Simulation summary

r²SCAN+rVV10 fit to orders, Monte Carlo run on MnSnO3(OH) (Cc), transition: Néel finished: Néel temperature by the fit to orders = 36 K
r²SCAN+U fit to orders, Monte Carlo run on CdCl2-type CoCl2 finished: Néel temperature by the fit to orders = 16 K [experiment: Néel temperature = 24.9 K (specific heat maximum)]
r²SCAN+rVV10 fit to orders, Monte Carlo run on Cs3Ni2I7 (I4/mmm), transition: Néel finished: Néel temperature by the fit to orders = 382 K
r²SCAN+U fit to orders, Monte Carlo run on LaMoO3 (Pnma), transition: Néel finished: Néel temperature by the fit to orders = 258 K
r²SCAN+U fit to orders, Monte Carlo run on Na2CrCl4 (P21/c) finished: Néel temperature by the fit to orders = 6 K [experiment: Néel temperature = 8.5 K (give or take 0.5, from the heat capacity, on a polycrystal)]
r²SCAN+U fit to orders, Monte Carlo run on perovskite KNiF3 finished: Néel temperature by the fit to orders = 192 K [experiment: Néel temperature = 253.5 K (perovskite)]
r²SCAN+U fit to orders, Monte Carlo run on FeSnF5 (I4), transition: Néel finished: Néel temperature by the fit to orders = 57 K
r²SCAN fit to orders, Monte Carlo run on MnSiN2 (P41212), transition: Néel finished: Néel temperature by the fit to orders = 397 K [experiment: MnSiN2 (Pna21): Néel temperature = 443 K (by magnetic susceptibility, on a polycrystal)]
r²SCAN+U fit to orders, Monte Carlo run on CsFeO2 (I-42d) finished: Néel temperature by the fit to orders = 843 K
r²SCAN+U+rVV10 fit to orders, Monte Carlo run on cubic perovskite SrMnO3 finished: Néel temperature by the fit to orders = 167 K [experiment: Néel temperature = 260 K (perovskite)]
r²SCAN+rVV10 fit to orders, Monte Carlo run on CrVO(PO4) (C2/c), transition: Néel finished: Néel temperature by the fit to orders = 240 K
r²SCAN+U fit to orders, Monte Carlo run on Ni3MnO4 (Pm-3m) finished: Néel temperature by the fit to orders = 273 K
r²SCAN+U fit to orders, Monte Carlo run on MgNiO2 (P4/mmm), transition: Néel finished: Néel temperature by the fit to orders = 348 K
r²SCAN+U fit to orders, Monte Carlo run on Rb2NiPdF6 (I4/mmm), transition: Néel finished: Néel temperature by the fit to orders = 29 K
r²SCAN+U fit to orders, Monte Carlo run on V3O5 (Cc), transition: Néel finished: Néel temperature by the fit to orders = 162 K [experiment: V3O5 (P2/c): Néel temperature = 75 K]
r²SCAN+U fit to orders, Monte Carlo run on TiRuF8 (P21/c), transition: Néel finished: Néel temperature by the fit to orders = 12 K
r²SCAN+U fit to orders, Monte Carlo run on CrF3 (R-3c), transition: Néel finished: Néel temperature by the fit to orders = 23 K [experiment: Néel temperature = 69.8 K (VF3 type, canted antiferromagnet)]
r²SCAN fit to orders, Monte Carlo run on B1 MnO, transition: Néel finished: Néel temperature by the fit to orders = 158 K [experiment: Néel temperature = 122 K (rock-salt)]
r²SCAN+rVV10 fit to orders, Monte Carlo run on Cr2CCl2 (P-3m1), transition: Néel finished: Néel temperature by the fit to orders = 1535 K
r²SCAN+U fit to orders, Monte Carlo run on KCoCl3 (R-3c) finished: Néel temperature by the fit to orders = 178 K
r²SCAN+U fit to orders, Monte Carlo run on CoF4 (P21/c) finished: Néel temperature by the fit to orders = 26 K
r²SCAN+U fit to orders, Monte Carlo run on BaSrCo2O5 (P4/mbm), transition: Néel finished: Néel temperature by the fit to orders = 513 K
r²SCAN+U fit to orders, Monte Carlo run on AgCoF4 (Cmmm) finished: Néel temperature by the fit to orders = 50 K
r²SCAN+U+rVV10 fit to orders, Monte Carlo run on AgFeOBr2 (P21/c), transition: Néel finished: Néel temperature by the fit to orders = 206 K